Calculated properties

SnZrBa2O6 (No. 123), uniaxially strained by -3% along [001] by GGA-PBEsol => computed Eg 2.61 eV [experiment: unstrained BaZr0.5Sn0.5O3 (alloy, Pm-3m): band gap 4.2 eV (UV-vis diffuse reflectance at room temperature)]
gamma-Si3N4 (No. 227) by HSE06@PBE => computed Eg 4.67 eV [experiment: band gap 5.05 eV (γ, spinel)]
InP, shear strain of +3.6% between the [110] and [001] directions by GW (G₀W₀@PBE) => computed Eg 1.06 eV [experiment: unstrained InP (sphalerite, F-43m): band gap 1.35 eV (at Γ)]
defect chalcopyrite Ga2CdSe4, ε_biax = -1% in the (001) plane by GGA-PBE => computed Eg 1.33 eV [experiment: unstrained Ga2CdSe4 (I-4): band gap 2.43 eV]
SnSi3 (No. 42) by r²SCAN => computed Eg 0.30 eV
Li2CdSiO4 (C2221) by HSE06@PBE => computed Eg 4.42 eV
CsSnF3 (Pm-3m) by HSE06+D3(BJ) => computed Eg 2.57 eV
Pb2ScSbO6 (No. 44), ε_biax = -2.4% in the (100) plane by AM05 => computed Eg 2.77 eV
alpha-PbO2-type MgH2 by GW (G₀W₀@PBEsol) => computed Eg 5.52 eV
lonsdaleite (C) (P63/mmc) by GGA-PBEsol => computed Eg 3.03 eV [experiment: C (diamond, Fd-3m): band gap 5.47 eV (300 K)]
Fe2Ti4CN (No. 164) by GGA-PBEsol => computed Eg 0.00 eV
Co4GeSi3 (No. 146) by revTPSS => computed Eg 0.00 eV
InGaAl2N4 (P3m1) by B3LYP => computed Eg 2.63 eV
Sr3ZrHfTiO9 (Amm2) by revPBE => computed Eg 2.59 eV
HfZr2CN2 (No. 156) by WC => computed Eg 0.00 eV
MoSeTe (No. 187), ε_biax = +1.5% in the (0001) plane by LDA => computed Eg 0.18 eV